{"compound": "CaMg30VO32", "space_group": "#123", "method": "DFT-HSE06", "max abs(m) in V atomic spheres [μ_B]": 2.23}
{"compound": "Tl2CdVF6", "space_group": "#225", "method": "DFT-HSE06", "max abs(m) in V atomic spheres [μ_B]": 2.28}
{"compound": "tetragonal Ba2YCu3O6", "measured": "ordered moment = 0.64 μB (single crystal, for Cu, neutron diffraction)", "method": "DFT-HSE06", "max abs(m) in Cu atomic spheres [μ_B]": 0.67}
{"compound": "LaMgIrO6", "space_group": "P312", "method": "DFT-HSE06", "max abs(m) in Ir atomic spheres [μ_B]": 0.78, "max abs(m) in O atomic spheres [μ_B]": 0.12}
{"compound": "hexagonal YbMnO3", "space_group": "#185", "measured": "ordered moment = 3.32 μB (hexagonal manganite, single crystal, for Mn, 30 K, single-crystal neutron diffraction), ordered moment = 1.76 μB (hexagonal manganite, single crystal, for Yb, 2 K, single-crystal neutron diffraction)", "method": "DFT-HSE06", "max abs(m) in Mn atomic spheres [μ_B]": 3.26, "max abs(m) in Yb atomic spheres [μ_B]": 0.98}
{"compound": "CsPdCl3", "space_group": "Pm-3m", "method": "DFT-HSE06", "max abs(m) in Pd atomic spheres [μ_B]": 1.03}
{"compound": "Rb2CrCl4", "space_group": "#139", "measured": "ordered moment = 3.8 μB (K2NiF4 type, for Cr, 4.3 K, neutron scattering)", "method": "DFT-HSE06", "max abs(m) in Cr atomic spheres [μ_B]": 3.49}
{"compound": "Rb2UCl6", "space_group": "#12", "method": "DFT-HSE06", "max abs(m) in U atomic spheres [μ_B]": 1.87}
{"compound": "LiMnFeF6", "space_group": "P321", "method": "DFT-HSE06", "max abs(m) in Mn atomic spheres [μ_B]": 4.23, "max abs(m) in Fe atomic spheres [μ_B]": 4.10}
{"compound": "Ba3CdIrO6", "space_group": "#167", "method": "DFT-HSE06", "max abs(m) in Ir atomic spheres [μ_B]": 0.51}
{"compound": "K3NaMg2F9", "space_group": "#164", "method": "DFT-HSE06", "max abs(m) in F atomic spheres [μ_B]": 0.16}
{"compound": "Sr2GaZrS5", "space_group": "#36", "method": "DFT-HSE06", "max abs(m) in Zr atomic spheres [μ_B]": 0.35}
{"compound": "LiMn2F7", "space_group": "#15", "method": "DFT-HSE06", "max abs(m) in Mn atomic spheres [μ_B]": 3.28}
{"compound": "LiCr3O8", "space_group": "#12", "method": "DFT-HSE06", "max abs(m) in Cr atomic spheres [μ_B]": 2.38}
{"compound": "FeIrO5", "space_group": "#2", "method": "DFT-HSE06", "max abs(m) in Fe atomic spheres [μ_B]": 3.89, "max abs(m) in Ir atomic spheres [μ_B]": 0.48, "max abs(m) in O atomic spheres [μ_B]": 0.26}
{"compound": "KCoP3O9", "space_group": "P-6c2", "method": "DFT-HSE06", "max abs(m) in Co atomic spheres [μ_B]": 2.68}